First-principles data

evGW0 from r2SCAN run on rhombohedral zinc gallate [#160] finished: minimum direct band gap (evGW0) = 4.76 eV
evGW0 from r2SCAN run on CaAl12Si4O27 [P-3] finished: minimum direct band gap (evGW0) = 9.60 eV
evGW0 from PBE run on tetragonal Li2Be3S4 [#115] finished: minimum direct band gap (evGW0) = 4.70 eV
evGW0 from r2SCAN run on trigonal Na2SrO2 [#164] finished: minimum direct band gap (evGW0) = 5.48 eV
evGW0 from r2SCAN run on trigonal Ca4O3(OH)2 [#164] finished: minimum direct band gap (evGW0) = 7.26 eV
evGW0 from r2SCAN run on cubic Sr2TiSiO6 [#225] finished: minimum direct band gap (evGW0) = 4.99 eV
evGW0 from r2SCAN run on trigonal calcium magnesium nitride [#164] finished: minimum direct band gap (evGW0) = 3.92 eV [expt.: band gap = 3.25 eV (powder, optical reflectance)]
evGW0 from r2SCAN run on K2BeO2 [P21/c] finished: minimum direct band gap (evGW0) = 6.45 eV